| Crystal | Space group | Functional | Mean atomic volume [Å3/atom] | experiment |
|---|---|---|---|---|
| Sr3SiO | Pnma, #62 | HSE06 | 25.6 | volume 25.54 Å³/atom (diffraction) |